DFT results

Q: What does HSE06 hybrid DFT give for MgBaF$_4$ in No. 63?
A: The theoretical band-gap energy is 9.54 eV.
Experimentally, MgBaF4 (Cmc21) has an optical gap of 9.5 eV (absorption onset from transmission and excitation spectra).

Task: estimate the r2SCAN meta-GGA result for TlO(OH) in Pmn21.
Answer: bulk modulus 104 GPa

Task: estimate the r2SCAN+D4 result for C$_3$N$_3$Cl$_3$ in No. 15.
Answer: mean atomic volume 17.1 Å³ per atom
As measured, C3N3Cl3 (Pmmn) has a volume of 21.63 Å³/atom (diffraction).

Q: What does AFQMC on cohesion (against r2SCAN) give for TlLiRb$_2$F$_6$ in No. 225?
A: The change in cohesive energy on going from DFT to auxiliary-field QMC is 0.01 eV per atom.

Task: estimate the HSE06 hybrid DFT result for K2NiF4-type ZrBa$_2$O$_4$.
Answer: theoretical band-gap energy 4.62 eV

Q: What does RPA, on RPBE's structures give for the (31$\bar{2}$) facet of V$_3$Ti$_2$C$_4$ in No. 12 (sites: 1)?
A: The adsorption energy ΔE$_{ads}$ of H at the random-phase approximation (RPA) level is -0.89 eV.

Q: What does r2SCAN meta-GGA give for the (105) facet of Cd$_4$Ho in No. 74?
A: The work function is 3.85 eV.

Q: What does r2SCAN meta-GGA give for VZn$_2$O$_4$ in No. 74?
A: The shear modulus μ is 61 GPa and the Young's modulus of elasticity is 166 GPa.

Task: estimate the derived from diffusion Monte Carlo on cohesion (with LDA's fixed nodes) and from the RPA on formation and cohesion (on r2SCAN's orbitals) result for olivine-type Ca$_2$SiS$_4$.
Answer: RPA underbinding in the cohesive energy 0.32 eV per atom

Task: estimate the r2SCAN meta-GGA result for GaAg$_2$BO$_4$ in No. 82.
Answer: E$_f$ -1.48 eV per atom

Q: What does r2SCAN+rVV10 give for the (11$\bar{2}$0) facet of Ga$_4$CdSb$_4$Se in No. 160?
A: The surface energy γ is 0.64 J/m2.

Q: What does r2SCAN meta-GGA give for ZnFe$_3$B$_2$ in No. 12?
A: The bulk modulus is 186 GPa.